Simulation summary

In the lab, unstrained SrS (rock salt, Fm-3m) shows a band gap of 4.3 eV (indirect). When rock-salt SrS (space group Fm-3m) (+1% axial strain in the [001] direction) is calculated with GW (G₀W₀@PBE), the calculated band gap is 3.89 eV. We ran WC on antifluorite Na2O and found that its calculated band gap is 1.96 eV. In experiments on MgO (Fm-3m), the band gap is 7.8 eV. When rock-salt MgO is calculated with HSE06@PBE, the calculated band gap is 6.52 eV. We ran rev-vdW-DF2 on Si2CSn (space group Fmm2) (+2% uniaxial strain along [001], other dimensions held) and found that its calculated band gap is 0.00 eV. As measured, PbS (Fm-3m) has a band gap of 0.41 eV (bulk). When B1 PbS is calculated with PBE, the calculated band gap is 0.50 eV. Measurements on unstrained BP (F-43m) find a band gap of 2.0 eV (298 K). We ran LDA on zinc-blende BP (space group F-43m) (+1% uniaxial strain along [111], other dimensions held) and found that its calculated band gap is 1.19 eV. When CuAl6 (space group R-3) (lattice fixed to that of AgAl6) is calculated with PBEsol, the calculated band gap is 0.00 eV. In experiments on SnTe (Fm-3m), the band gap is 0.3 eV (0 K). We ran MS2 on rock-salt SnTe (space group Fm-3m) and found that its calculated band gap is 0.00 eV. When PdAuGaSb (space group P3m1) is calculated with PBE, the calculated band gap is 0.00 eV. We ran r2SCAN+SOC on TiGa2 (space group I4/mmm) and found that its calculated band gap is 0.00 eV. When YScAlN3 (space group P3m1) is calculated with LDA, the calculated band gap is 0.23 eV. When GaBP2 (space group P-4m2) is calculated with GLLB-SC, the calculated band gap is 0.69 eV. When K7NaS4 (space group P-43m) is calculated with PBEsol, the calculated band gap is 2.27 eV. When BeMoO4 (space group I-4) is calculated with PBEsol, the calculated band gap is 4.02 eV. As measured, Al4C3 (R-3m) has a band gap of 2.3 eV (single crystal, optical absorption). We ran PBE on rhombohedral Al4C3 and found that its calculated band gap is 1.33 eV. As measured, BaSe (Fm-3m) at ambient pressure has a band gap of 3.7 eV. We ran GW (G₀W₀@PBE) on NaCl-type BaSe (at a pressure of 4 GPa) and found that its calculated band gap is 2.87 eV. As measured, unstrained SnO2 (P42/mnm) has a band gap of 3.6 eV (bulk). When cassiterite (SnO2) (ε_biax = -1.5% in the (001) plane) is calculated with PBE, the calculated band gap is 1.14 eV. When NaSbF6 (space group Fm-3m) is calculated with PBE0@PBE, the calculated band gap is 8.50 eV. As measured, GaP (F-43m) has a band gap of 2.3 eV (zincblende, 300 K). We ran HSE06@PBE on zinc-blende GaP (space group F-43m) and found that its calculated band gap is 2.26 eV. Experimentally, Al0.5In0.5N (alloy, wurtzite, P63mc) has an optical gap of 2.56 eV (film, sputtered on sapphire, degenerate n-type 10^20-10^21 cm-3, Burstein-Moss shifted). We ran PBE0@PBE on InAlN2 (space group R-3m) and found that its calculated band gap is 3.67 eV. When AlB3N4 (space group P-4m2) (-0.75% biaxial strain in the (100) plane) is calculated with PBE0@PBE, the calculated band gap is 5.23 eV. We ran revPBE+D3(BJ) on AgCuSn2 (space group P3m1) and found that its calculated band gap is 0.00 eV. Measurements on Al2La (Fd-3m) find a band gap of 0 eV (a metal, no gap). When cubic Laves phase Al2La is calculated with optB88-vdW, the calculated band gap is 0.00 eV. When Hg4TeS3 (space group P-43m) is calculated with HSE06, the calculated band gap is 0.00 eV.